Calculated properties

Cu2MnSn [Cmcm], -0.75% biaxial strain in the (100) plane by PET-OMat-S (machine-learned potential) => V/N 14.9 Å³ per atom [lab value: unstrained Cu2MnSn (Fm-3m): volume = 14.72 Å³/atom (diffraction)]
wurtzite GaAs [P63mc], +3.6% uniaxial strain along [0001] by AM05 => calculated band gap 0.00 eV [lab value: unstrained GaAs (phase not stated): band gap = 1.43 eV (near room temperature)]
TiGaCl6 [R3] by optB88-vdW (remark: doubtful) => effective mass of electrons 5.10 mₑ
GaAlAs2 [Cm], -0.8% uniaxial strain along [100] by PBEsol => effective mass of electrons 0.07 mₑ
Ba2FeSnO6 [P4/mmm], -2.25% uniaxial strain along [001] by PBEsol => V/N 13.0 Å³ per atom
AgNiSn [I4/mmm] by PET-OMat-S (machine-learned potential) => Hill shear modulus 35.68 GPa, E_Hill 96.07 GPa, C11 137.4 GPa, C12 100.4 GPa, C13 77.46 GPa, C33 151.8 GPa
Y2GeSiO7 [Pm], +2% biaxial strain in the (001) plane, other dimensions held by PBE => calculated smallest direct gap 4.140 eV
Fe9CoPd2 [P4/mmm] by r²SCAN => total magnetic moment per atom 2.31 μ_B/atom
CdZn3Se2Te2 [Pm], -2.4% biaxial strain in the (001) plane by HSE06@PBE => calculated band gap 1.35 eV
WMo3S4Se4 [P3m1], -2.4% biaxial strain in the (0001) plane by GFN1-xTB (tight binding) (remark: doubtful: it relaxed to a cell whose proportions differ from the given one's by over 8%) => calculated band gap 0.81 eV
cubic CsGeI3 [Pm-3m] by PBE => calculated band gap 0.66 eV [lab value: CsGeI3 (phase not stated): band gap = 1.63 eV (direct)]
D022 VNi3 [I4/mmm] by PBEsol => V/N 10.8 Å³ per atom [lab value: volume = 11.31 Å³/atom (diffraction)]
In3BP4 [P-43m], at 1 GPa by PBE => V/N 21.6 Å³ per atom
Ga3Al3P5Sb [P3m1] by PET-OMat-S (machine-learned potential) => C44 35.21 GPa
NiSi [Pmmn], -1.2% biaxial strain in the (100) plane by RPBE => mean density of states in a window of roughly ±0.2 eV centred on E_F 0.274 states/eV per atom, average electron speed at the Fermi level 5.699 10⁵ m/s
V3Al2N [P4132], +3% biaxial strain in the (001) plane by r²SCAN => V/N 12.4 Å³ per atom
Ge3Si [P-3m1], +1.6% uniaxial strain along [0001] by PET-OMAD-S (machine-learned potential) (remark: without LO-TO splitting) => highest optical phonon frequency at Γ 385 cm^-1
InSbPAs [Pmm2] by PBEsol (remark: doubtful: it relaxed to a cell whose proportions differ from the given one's by over 8%) => V/N 22.2 Å³ per atom
LiBiO3 [C2/c] by PBE => calculated density 6.153 g/cm3, avg. NN distance r_NN 2.108 Å, a-axis lattice constant 5.955 Å, unit cell dimension b 9.345 Å, unit-cell edge length c 10.29 Å, β angle of the conventional unit cell 95.84 °
HfSiGe2 [P-4m2] by PBEsol => mean density of states in a window of roughly ±0.2 eV centred on E_F 0.505 states/eV per atom, average electron speed at the Fermi level 3.242 10⁵ m/s
Cd3Zn [Pm-3m] by SevenNet-l3i5 (machine-learned potential) => softest optical mode frequency at q = 0 (negative if unstable) 54.83 cm^-1
wurtzite AlSb by PBE => softest optical mode frequency at q = 0 (negative if unstable) 47.29 cm^-1
SI [Aea2] by LDA (remark: doubtful: it relaxed to a cell whose proportions differ from the given one's by over 8%) => effective mass of electrons 0.63 mₑ
TaRuN2 [P-6], at 6 GPa by PBE => V/N 10.9 Å³ per atom
SiGe [I-4m2], +1% uniaxial strain along [110] by r²SCAN => V/N 21.6 Å³ per atom
ZrTiSi4 [Amm2] by PBE => V/N 15.6 Å³ per atom
GeSiC2 [P-6m2], at 4 GPa by PBE+D3(BJ) => calculated band gap 0.00 eV
InGaSeTe [P-6m2], +3.6% uniaxial strain along [11-20] by PBE+D3(BJ) (remark: without LO-TO splitting) => highest optical phonon frequency at Γ 270 cm^-1
SiO2 [C222_1], +1% biaxial strain in the (001) plane by PBE => V/N 16.0 Å³ per atom [lab value: unstrained SiO2 (C2221): volume = 15.08 Å³/atom (diffraction)]
GeBiSbTe4, 2D sheet by PBE (remark: doubtful) => CBM depth below vacuum 4.33 eV
PbCaNb2O6 [P4/mmm] by MACE-MPA-0 (machine-learned potential) (remark: without LO-TO splitting) => highest optical phonon frequency at Γ 604 cm^-1
ZrSi6C4Ge3 [R3m] by MACE-MPA-0 (machine-learned potential) => formation enthalpy 0.04 eV/atom